First-principles data

HSEsol, Reuss's bound, as under hydrostatic pressure gives m-ZrO2 a bulk modulus K of 184 GPa. Experiment gives it a bulk modulus of 210 GPa (ZrO2 type, 7-coordinated).
r2SCANh gives Co2SiO4 in Pnma a bulk modulus K of 155 GPa. When Co2SiO4 (Pnma) is measured, the bulk modulus is 148 GPa (olivine, single crystal, 298 K, adiabatic).
DFT (LDA) predicts that rhombohedral BiFeO3 in R3c has a bulk modulus K of 124 GPa. As measured, it has a bulk modulus of 100 GPa (powder, synchrotron XRD in a diamond anvil cell at room temperature).
optB86b-vdW gives magnesite (MgCO3) in R-3c a bulk modulus K of 111 GPa. When it is measured, the bulk modulus is 103 GPa (magnesite, powder, K0' = 4, high-pressure X-ray diffraction).